Calculated properties

DFT (PBEsol) predicts that rubidium fluoride (RbF2) [I4/mmm] ([100] axis strained uniaxially by +1%) has a mean atomic volume of 19 Å³/atom.
r2SCAN+rVV10 predicts that PtPd2 [Cmcm] has a mean atomic volume of 15 Å³/atom.
DFT (PBEsol) predicts that In2AlP2Sb [P3m1] has a mean atomic volume of 26 Å³/atom.
HISS+SOC predicts that platinum lithium silver antimonide (PtLiAgSb) [F-43m] has a mean atomic volume of 17 Å³/atom.
Experiment gives unstrained PbS (Fm-3m) a volume of 26.15 Å³/atom (diffraction). MACE-MPA-0 (machine-learned potential) predicts that B1 lead(II) sulfide ([110] axis strained uniaxially by +1%) has a mean atomic volume of 27 Å³/atom.
DFT (r2SCAN) predicts that zirconium molybdenum niobium nitride (ZrMo2NbN4) [P4/mmm] has a mean atomic volume of 11 Å³/atom.
rVV10 predicts that cadmium lead arsenide (CdPb2As2) [R-3m] has a mean atomic volume of 28 Å³/atom.
hybrid DFT (HSE06) gives BaCdAu2Zn [F222] a mean atomic volume of 25 Å³/atom.
When MnO (Fm-3m) is measured, the volume is 10.96 Å³/atom (diffraction). MACE-MPA-0 (machine-learned potential) gives MnO [P63mc] (remark: not the ground state) a mean atomic volume of 14 Å³/atom.
HISS predicts that In5N2PAs2 [R3m] has a mean atomic volume of 22 Å³/atom.
hybrid DFT (HSE06) predicts that aluminum monotelluride [Fm-3m] ([001] axis strained uniaxially by +0.75%) has a mean atomic volume of 25 Å³/atom.
In experiments on unstrained Cu2ZnGeSe4 (I-42m), the volume is 21.73 Å³/atom (diffraction). DFT-LDA gives stannite Cu2ZnGeSe4 [I-42m] (-2.4% uniaxial strain along [100]) a mean atomic volume of 21 Å³/atom.